Computed values

Formula, Space group, System, Functional, Remark, Calculated Eg (direct) [eV], lab value
sodium sulfate-V (010), -, film 7.3 angstroms in thickness, LDA, -, 4.228, -
tetragonal RbTlO, P4/nmm, -, LAK, -, 1.188, -
monoclinic In4AlSb5, Cm, -, HSE06, -, 0.639, -
orthorhombic TiSiO4 (titanium orthosilicate), Pmc21, "(010) face, film 15.3 angstroms in thickness", PBEsol, -, 3.124, -
tetragonal SnSiO4 (100), P-421m, film 9.1 angstroms in thickness, HSE06@PBE, -, 3.566, -
trigonal InAl2NP2 (11-20), P3m1, film 3.7 angstroms in thickness, PBE, -, 2.183, -
alpha-platinum dioxide, P-3m1, "sheet, 4L", LDA, -, 1.897, -
GaAl2N2As, P21, "(100) surface, 5.2 Å film", HSE06@PBE, -, 2.551, -
rhombohedral K2ClBr (11-20), R-3m, film 9.0 angstroms in thickness, PBE+D3(BJ), -, 4.096, -
wurtzite indium nitride (11-20), P63mc, film 8.8 angstroms in thickness, RPBE, -, 0.517, "bulk InN (wurtzite, P63mc): band gap = 0.7 eV (298 K, approximate)"
R8 silicon, -, -, HSE06, -, 1.513, Si (Fd-3m): smallest direct gap = 3.4 eV (300 K)
monoclinic Sn2PtS3Se3, Cm, "sheet, 2L", HSE06@PBE, -, 1.775, -
orthorhombic NaNO2 (sodium nitrite), Imm2, "(010) face, film 8.1 angstroms in thickness", HSE06@PBE, -, 3.765, "bulk NaNO2 (Imm2): optical gap = 3.14 eV (single crystal, 298 K, approximate, optical absorption edge)"
trigonal GaAl2P3 (11-20), P3m1, film 3.9 angstroms in thickness, HSE06@PBE, -, 3.032, -
zinc-blende CuCl, F-43m, "(110) surface, 9.4 Å film", r2SCAN, -, 1.471, bulk CuCl (F-43m): band gap = 3.4 eV
wurtzite cadmium telluride (10-10), -, film 8.1 angstroms in thickness, HSE06, -, 2.134, "CdTe (P63mc): band gap = 1.47 eV (film, UV-Vis absorption)"
BN, P-6m2, "sheet, 2 layers", rVV10, -, 4.571, "BN (hexagonal layered, P63/mmc): smallest direct gap = 6.36 eV (film, 300 K, photocurrent excitation spectroscopy)"
SnGeBi4Te8, Cm, -, HSE06, "doubtful: the step to a band edge, which was taken from another method's bands, may not hold here", 0.239, -
monoclinic Hf3TiSe8, C2/m, "sheet, thickness 1 layer", PBE+D3(BJ), doubtful: the gap is so narrow that the bands may be crossed or inverted, 0.072, -
Al2CS, R3m, "(11-20) surface, 5.2 Å film", PBEsol, doubtful: the gap is so narrow that the bands may be crossed or inverted, 0.037, -
hexagonal SrAuBi (11-20), P63/mmc, film 4.9 angstroms in thickness, PBE, -, 0.800, -
monoclinic BiSbSeTe2, Pm, "sheet, 2L", HSE06, -, 0.784, -
rhombohedral GeC (germanium carbide), R-3m, -, PBE, -, 1.558, -
rock-salt cesium chloride (110), -, film 12.2 angstroms in thickness, HSE06, -, 5.376, bulk CsCl (Pm-3m): band gap = 8.0 eV
orthorhombic SiGe (001), Pnma, "H-passivated thin film, t = 6.8 Å", PBE, -, 0.954, -
orthorhombic Sn2S3Se (110), Imm2, film 10.5 angstroms in thickness, HSE06@PBE, -, 1.493, -
rhombohedral GaAlN2, R-3m, -, rSCAN, -, 3.149, -
orthorhombic calcium chloride (010), Pnnm, film 19.2 angstroms in thickness, HSE06@PBE, -, 6.888, "bulk CaCl2 (Pnnm): band gap = 10.5 eV (single crystal, XPS and quantum yield)"
monoclinic In4Se3S, C2/m, -, PBE+D3(BJ), -, 0.494, -
monoclinic Sn3S2Se4, Cm, "sheet, 2L", PBEsol, -, 0.665, -
rhombohedral SrHfCO (11-20), R3m, film 5.2 angstroms in thickness, HSE06@PBE, -, 1.104, -
PtS, P42/mmc, "(101) surface, 9.0 Å film", r2SCAN, -, 0.775, "bulk PtS (P42/mmc): optical gap = 0.8 eV (300 K, direct)"